{"compound": "monoclinic SrInClBr₂", "space_group": "P2₁/m, #11", "system": "-2.4% isotropic strain within the (001) plane", "method": "PBEsol", "calculated band gap [eV]": 2.63}
{"compound": "BaFeRhP2", "space_group": "I-4m2", "method": "HSE06", "calculated band gap [eV]": 0.00}
{"compound": "tetragonal strontium titanium oxide", "system": "+2% strain along [100], no Poisson relaxation", "method": "HSE06", "calculated band gap [eV]": 3.24, "experiment": "SrTiO3 (perovskite, I4/mcm): band gap = 3.25 eV (single crystal, 8 K, time-gated photoluminescence)"}
{"compound": "tetragonal InTiAl₂Sb₄", "space_group": "I4̄, #82", "method": "HSE06", "remark": "doubtful", "calculated band gap [eV]": 1.02}
{"compound": "InAsS", "space_group": "P21/m", "system": "+2.4% uniaxial strain along [100]", "method": "PBEsol", "calculated band gap [eV]": 0.00}
{"compound": "cubic MgRuRhSi", "space_group": "F4̄3m, #216", "method": "HSE06", "calculated band gap [eV]": 0.00}
{"compound": "tetragonal ordered Rb₀.₅K₀.₅LiSe", "space_group": "P4mm, #99", "system": "+3% biaxial (110) strain at constant perpendicular cell length", "method": "HSE06", "calculated band gap [eV]": 3.08}
{"compound": "trigonal ScIn₂N₃", "space_group": "P3̄m1, #164", "system": "-1.5% isotropic strain within the (0001) plane", "method": "HSE06", "calculated band gap [eV]": 2.29}